GW (G₀W₀@HSE06) run on monoclinic Cd4SSe3 (Pm, monoclinic), +1.6% biaxial strain parallel to (001) finished: calculated Eg^dir = 1.623 eV
HSEsol run on orthorhombic NaSeTeY (I212121, orthorhombic), +1.6% biaxial strain parallel to (001), zero out-of-plane strain finished: calculated Eg^dir = 3.157 eV
HSE06 run on tetragonal AgAs2Ga3Te2 (P-4m2, tetragonal), same cell size and shape as AgAl3As2Te2 finished: calculated Eg^dir = 0.715 eV
HSE06 run on tetragonal AgInTe2 (silver indium telluride) (I-42d, tetragonal) finished: calculated Eg^dir = 0.960 eV [observed: smallest direct gap = 1.12 eV (300 K, absorption)]
PBEsol+D3(BJ) run on orthorhombic AlAsInP (Pmm2, orthorhombic) finished: calculated Eg^dir = 0.813 eV
PBEsol run on KNa2POS3 (Cm), at 1.5 GPa (remark: doubtful: it relaxed to a cell whose proportions differ from the given one's by over 8%) finished: calculated Eg^dir = 2.682 eV
PBEsol run on tetragonal BaCu2O2 (I41/amd, tetragonal), external pressure of 3 GPa finished: calculated Eg^dir = 1.318 eV
HSE06 run on tetragonal BrCl3Cs2Sn (I4mm, tetragonal) finished: calculated Eg^dir = 2.116 eV, hole eff. mass (directional harmonic avg.) = 0.229 m₀
HSE06 run on rhombohedral As2Ga6InP5 (R3m, rhombohedral) finished: calculated Eg^dir = 1.234 eV
HSE06 run on rhombohedral Be2CdS5Zn2 (R3m, rhombohedral), +1% biaxial strain parallel to (11-20) finished: calculated Eg^dir = 3.101 eV, ΔE vs. the undeformed cell = 1.772 meV/atom, mean in-plane stress σ∥ (positive = tensile) = 1.512 GPa
r2SCAN+D3(BJ)+SOC run on wurtz-stannite Ag2CdS4Si, +1.2% biaxial strain parallel to (010) finished: calculated Eg^dir = 1.538 eV [observed: unstrained Ag2CdS4Si (Pmn21): band gap = 2.56 eV (powder, diffuse reflectance)]
LDA run on cubic NbOsP (F-43m, cubic) (remark: doubtful: the gap is so narrow that the bands may be crossed or inverted) finished: calculated Eg^dir = 1.475 eV
HSEsol run on monoclinic SSe4Sr6Te (C2/m, monoclinic), same cell size and shape as Ba6STeSe4 finished: calculated Eg^dir = 2.894 eV
MS-PBEl run on tetragonal F (fluorine) (I4/m, tetragonal), external pressure of 0.5 GPa finished: calculated Eg^dir = 4.221 eV
GW (G₀W₀@HSE06) run on trigonal AsHInRb (P3m1, trigonal) finished: calculated Eg^dir = 1.786 eV
GLLB-SC run on K2NiF4-type Ba2O4Zr, applied [110]–[001] shear of +2.25% finished: calculated Eg^dir = 6.066 eV
rVV10 run on rhombohedral GeSc2Te4 (R-3m, rhombohedral), +1% biaxial strain parallel to (0001) finished: calculated Eg^dir = 1.012 eV
HSE06 run on rhombohedral TlSbF6 (thallium hexafluoroantimonate) (R-3m, rhombohedral) finished: calculated Eg^dir = 5.872 eV
MS0 run on BaTaNO2 (P4mm) finished: calculated Eg^dir = 2.108 eV
M06-2X run on orthorhombic AlBP2 (Pmn21, orthorhombic) finished: calculated Eg^dir = 3.592 eV
r2SCAN+rVV10 run on 2H-tungsten ditelluride, -1% axial strain in the [0001] direction finished: calculated Eg^dir = 1.042 eV
r2SCAN run on tetragonal S2Se3Sn5 (I4/mmm, tetragonal), same cell size and shape as Pb5S2Se3 (remark: doubtful: the gap is so narrow that the bands may be crossed or inverted) finished: calculated Eg^dir = 0.107 eV
B1WC run on tetragonal AsGa2Sb (P-4m2, tetragonal), +2.25% biaxial strain parallel to (001) finished: calculated Eg^dir = 0.473 eV [observed: unstrained GaAs0.5Sb0.5 (alloy, F-43m): band gap = 0.81 eV]
evGW@r2SCAN run on GaBP2 (R3m) finished: calculated Eg^dir = 2.272 eV